compound	symmetry	case	method	result	observed
PbSi2C3	No. 119	-	PBEsol	lattice constant a 3.267 Å; lattice constant c 14.10 Å; density 6.606 g/cm³; mean distance to the nearest neighbour 1.963 Å	-
HfTi2NbSi4	No. 47	-1.2% biaxial strain in the (001) plane	r2SCAN	lattice constant a 3.613 Å; lattice constant b 4.443 Å; lattice constant c 7.652 Å; density 6.481 g/cm³; mean distance to the nearest neighbour 2.620 Å; shortest distance from Nb to its first shell of neighbours 2.606 Å	-
V8CrAu2Al	No. 47	-	PBE	lattice constant a 4.829 Å; lattice constant b 4.834 Å; lattice constant c 14.49 Å	-
ordered GaP0.5As0.5	No. 31	+1.6% uniaxial strain along [010]	PBEsol	lattice constant a 3.924 Å; lattice constant b 7.978 Å; lattice constant c 5.495 Å; density 4.736 g/cm³; mean distance to the nearest neighbour 2.384 Å; shortest distance from Ga to its first shell of neighbours 2.367 Å	-
ordered In0.75Ga0.25Te0.5Se0.5	No. 156	-	PBE+D3(BJ)	lattice constant a 4.114 Å; lattice constant c 16.95 Å; density 5.529 g/cm³; mean distance to the nearest neighbour 2.700 Å; shortest distance from Ga to its first shell of neighbours 2.625 Å; longest distance from Ga to its first shell of neighbours 2.692 Å	-
hexagonal tungstic oxide	No. 191	at 5 GPa	PBE	lattice constant a 7.385 Å; lattice constant c 3.806 Å; density 6.424 g/cm³; mean distance to the nearest neighbour 1.905 Å; shortest distance from W to its first shell of neighbours 1.903 Å; longest distance from W to its first shell of neighbours 1.906 Å	WO3 (P6/mmm) at ambient pressure: a = 7.298, c = 3.899 Å (powder, diffraction); WO3 (monoclinic, P21/c) at ambient pressure: density = 7.2 g/cm³
TiSe (titanium monoselenide)	No. 62	-	PBEsol	lattice constant a 6.404 Å; lattice constant b 3.408 Å; lattice constant c 6.174 Å; density 6.251 g/cm³; mean distance to the nearest neighbour 2.514 Å	a = 6.462, b = 3.494, c = 6.222 Å (diffraction, on the paper's own axes)
K6Si2O7	No. 14	-	r2SCAN	lattice constant a 6.442 Å; lattice constant b 8.878 Å; lattice constant c 10.86 Å; density 2.625 g/cm³; mean distance to the nearest neighbour 2.059 Å; β of the conventional cell 124.9 °	-